Computed values

Within MS0, AgInS2 (silver indium sulfide) in Pmn21, #31 is found to have an average volume per atom of 25.3 A^3/atom. When AgInS2 (R-3m) is measured, the volume is 19.76 Å³/atom (diffraction).

Within PET-OMAD-S (machine-learned potential), the Au-In compound Au3In4 in Cmmm, #65 (remark: doubtful: it relaxed to a cell whose proportions differ from the given one's by over 8%) is found to have an E_f of -0.14 eV per atom.

Mg3ZnO4 in Pmm2 was studied in LC-ωPBE, where its computed min. direct gap equals 9.938 eV.

Within GFN1-xTB (tight binding), In2PAs in P3m1 (-2.4% biaxial strain in the (0001) plane) (remark: without LO-TO splitting) is found to have a highest-frequency Γ mode without LO–TO splitting of 353 cm⁻¹.

Within HSE06, B4PBiSb2 in R3m is found to have a computed band gap of 0.79 eV.

Within r2SCAN, the Mg-Co-In compound Mg2Co3In in Cmmm, #65 (lattice fixed to that of Mg2Rh3In) is found to have a computed band gap of 0.00 eV.

SrYCuS3 (strontium yttrium copper sulfide) in Cmcm, #63 was studied in SCAN (remark: doubtful: it includes the strain energy of another functional's geometry), where its E_f equals -1.99 eV per atom.

ordered Zn0.25Hg0.75S in Amm2, #38 was studied in Stillinger-Weber (force field), where its average volume per atom equals 25.9 A^3/atom.

Within PET-MAD-S 1.6 (machine-learned potential), wurtzite ZnTe in P63mc, #186 ((10-10) plane strained biaxially by -1.2%) is found to have a strain energy of 2.305 meV atom⁻¹ and a mean biaxial stress (tension positive) of -1.104 GPa.

Within HSE06, HfTiSi2O8 in I-4m2, #119 is found to have an average volume per atom of 10.2 A^3/atom.

Within MACE-MPA-0 (machine-learned potential), NaLi2AgI4 (sodium lithium silver iodide) in I-42m, #121 is found to have a lowest zone-center optical phonon frequency (negative if imaginary) of 33.71 cm⁻¹.

Within HSE06, Be2Al2Si2P3N3 in P1, #1 is found to have an effective mass of electrons of 0.45 m₀.

Zr2N (zirconium nitride) in I41/amd, #141 was studied in PBEsol, where its density of electronic states g(E) within roughly 0.2 eV on either side of the Fermi level equals 0.409 states/eV per atom, its direction-averaged ωp equals 3.222 eV, its free-carrier plasma energy in the ab plane equals 3.196 eV, its bare c-axis plasma frequency ωp,c equals 3.272 eV, its bulk resistivity × MFP, directional mean equals 20.49 10⁻¹⁶ Ω m² and its basal-plane ρλ equals 19.57 10⁻¹⁶ Ω m².

ordered In0.75Ga0.25P in P-4m2, #115 was studied in HSEsol, where its computed band gap equals 1.58 eV. Experiment gives In0.75Ga0.25P (P63mc) a band gap of 1.6 eV (nanostructure, 10 K, photoluminescence assigned to band-to-band emission).

Pb2SeTe in R-3m was studied in PET-OMAD-S (machine-learned potential), where its shear modulus (VRH average) equals 20.31 GPa, its E_Hill equals 52.53 GPa, its elastic tensor component C11 equals 68.57 GPa, its elastic tensor component C12 equals 20.26 GPa, its elastic tensor component C13 equals 36.76 GPa and its elastic tensor component C33 equals 56.18 GPa.

MgCd3SeSTe2 in Pm, #6 was studied in PET-MAD-S 1.6 (machine-learned potential), where its E_f equals -0.82 eV per atom.